Calculated properties

Cu2GaBS4 (I-4)
functional: revPBE0
remark: doubtful: it includes the strain energy of another functional's geometry
CuBS2–CuGaS2 mixing energy (I-42d endmembers as reference): 8.005 meV atom⁻¹

rhombohedral KNbO3
functional: r2SCAN meta-GGA
ΔE_f: -2.83 eV per atom
experimental value: KNbO3 (orthorhombic perovskite, Amm2): formation enthalpy -1336 kJ/mol (powder, 298 K, oxide melt solution calorimetry with thermochemical cycle)

Pb6HgTe7 (I4/mmm)
functional: vdW-DF3-opt1
remark: doubtful: the gap is so narrow that the bands may be crossed or inverted
calculated energy gap: 0.06 eV

K4SeTe (R-3m)
functional: DFT (PBEsol)
volume per atom: 40.5 A^3/atom

K4HClBr2 (P2/m)
functional: r2SCAN meta-GGA
frequency of the lowest Γ-point optical mode (negative values denote imaginary frequencies): 46.94 1/cm
direction-averaged optical dielectric constant: 2.430
n_∞ (orientational average): 1.559

wolframite-type MgWO4
functional: optB88-vdW
calculated min. direct gap: 3.619 eV
experimental value: band gap 4.95 eV (77 K, excitation threshold of thermally stimulated luminescence)

Sr2YNbO6 (C2/m)
functional: BEEF-vdW
remark: doubtful
electron effective mass m*: 0.90 m0

alpha-B, (0001) biaxial strain, ε = +2.4%
functional: r²SCAN+D4
ε_s: 9.2
experimental value: unstrained B (phase not stated): static permittivity 13 (at 0.5 MHz)

Be2PN3 (Cmc2_1), +0.75% uniaxial deformation along [001]
functional: HISS
calculated min. direct gap: 7.240 eV

AlB3NAs3 (Pm)
functional: PET-OMat-S (machine-learned potential)
volume per atom: 14.4 A^3/atom

GaAl2SbAs2 (Imm2)
functional: DFT (PBEsol)
ΔE_f: -0.29 eV per atom

RuRh2Ag (P4/mmm)
functional: rev-vdW-DF2
volume per atom: 14.5 A^3/atom

CoPdGe4 (R-3m)
functional: HSE06 hybrid DFT
DOS within ~0.2 eV of E_F: 0.231 states/eV per atom
arithmetic mean of the Voigt and Reuss shear moduli: 41.16 GPa
VRH-averaged elastic modulus E: 110.9 GPa
C11: 180.2 GPa
C12: 102.3 GPa
C13: 92.36 GPa

K3VO4 (I-42m)
functional: LC-ωPBE
calculated min. direct gap: 10.69 eV

AuZn2AlTe4 (I-42m)
functional: r2SCAN meta-GGA
harmonic average of the effective mass of holes over crystal directions: 0.250 m0

Zr2CuHg (P4/mmm)
functional: DFT (PBEsol)
calculated energy gap: 0.00 eV

NaIn2GaCl4 (P2/m)
functional: evGW0@PBEsol
calculated energy gap: 2.34 eV

PbSnS2 (R-3m), (0001) biaxial strain, ε = +0.5%
functional: DFT (PBEsol)
energy relative to the unstrained structure: 0.294 meV atom⁻¹
⟨σ_∥⟩ (tension positive): 0.411 GPa

RbLaF4 (P4/mmm)
functional: RS-DDH
calculated min. direct gap: 11.29 eV

Ta3P5 (Cmcm)
functional: r2SCAN meta-GGA
remark: doubtful: this method may have relaxed the cell to another structure than the given one
volume per atom: 18.9 A^3/atom

HfMo2Se5Te (Cm)
functional: rVV10
DOS within ~0.2 eV of E_F: 0.310 states/eV per atom
arithmetic mean of the Voigt and Reuss shear moduli: 19.05 GPa
VRH-averaged elastic modulus E: 49.16 GPa
Hill-averaged Poisson ratio: 0.290

Li2Mg2TlGaO6 (C2)
functional: LAK
harmonic average of the effective mass of holes over crystal directions: 1.070 m0

TiMoGeC3 (P3m1)
functional: PET-MAD-S 1.6 (machine-learned potential)
frequency of the lowest Γ-point optical mode (negative values denote imaginary frequencies): 48.56 1/cm

hcp Ag (P63/mmc), -2% biaxial strain in the (11-20) plane
functional: PET-OMat-S (machine-learned potential)
frequency of the lowest Γ-point optical mode (negative values denote imaginary frequencies): 62.37 1/cm

W3Si4 (I4/mmm), +3.38% shear strain between [110] and [001]
functional: DFT-LDA
calculated energy gap: 0.00 eV

SnSi4Ge2C (Cm), (001) biaxial strain, ε = -1.5%
functional: HISS
⟨σ_∥⟩ (tension positive): -2.342 GPa

TiRh4Pt (F-43m)
functional: r²SCAN+SOC
DOS within ~0.2 eV of E_F: 1.383 states/eV per atom

SnZrS2Te2 (Cm)
functional: rev-vdW-DF2
remark: without LO-TO splitting
highest-frequency Γ mode without LO–TO splitting: 309 1/cm

Mo3WN2 (Pmm2)
functional: r2SCAN meta-GGA
volume per atom: 12.0 A^3/atom

AgBTe2 (I-42d)
functional: DFT (PBEsol)
electron effective mass m*: 0.40 m0

WTi3N4 (P3m1)
functional: DFT (PBEsol)
calculated energy gap: 0.00 eV

HfSi3O8 (C2/m)
functional: HSE06+BSE
E_B of the lowest-lying direct exciton: 0.651 eV
refractive index at 589 nm including excitonic effects: 1.909